Task: estimate the B3LYP result for rock-salt SmS (4f electrons not frozen in the core).
Answer: calculated E_gap 0.57 eV
Measurements on it find a band gap of 0.2 eV (4f-5d transition, approximate).

Q: What does MS2 give for L12 CrPt3 (space group Pm-3m)?
A: The magnetic moment is 0.69 μB/atom.
When CrPt3 (Pm-3m) is measured, the saturation moment per atom is 0.63 μB (spontaneous magnetization).